Calculated properties

4H-ZnS (P6<sub>3</sub>mc, No. 186) (initial symmetry P63mc) was studied in r²SCAN, where its energy relative to the R3m structure equals 0.26 meV/atom.

Within vdW-DF2, Ni<sub>2</sub>Sr<sub>3</sub>O<sub>5</sub> (Immm, No. 71) ((100) biaxial strain, ε = -2.4%) is found to have a volume of 14 Å³/atom.

rock-salt PbS (under 1.5 GPa pressure) was studied in PBE+SOC (remark: doubtful: the gap is so narrow that the bands may be crossed or inverted), where its calculated band gap equals 0.1 eV. Measurements on PbS (cubic, Fm-3m) at ambient pressure find a band gap of 0.41 eV (298 K).

Within PBE, InAl<sub>2</sub>N<sub>3</sub> (Cmc2<sub>1</sub>, No. 36) is found to have a volume of 12 Å³/atom.

Within PBE0@PBE, SiGe3C4 (P-43m) (+2% uniaxial strain along [001], other dimensions held) is found to have a calculated smallest direct gap of 3.022 eV.

VO<sub>2</sub> (I4<sub>1</sub>/amd, No. 141) was studied in PBEsol, where its volume equals 11 Å³/atom. As measured, VO2 (P21/c) has a volume of 9.79 Å³/atom (diffraction).

Within r²SCAN, NiCsI<sub>3</sub> (P6<sub>3</sub>/mmc, No. 194) is found to have a volume of 39 Å³/atom. Experimentally, it has a volume of 36.41 Å³/atom (100 K, diffraction).

Al<sub>2</sub>GaInSe<sub>6</sub> (R3, No. 146) was studied in SCAN, where its calculated band gap equals 0.7 eV.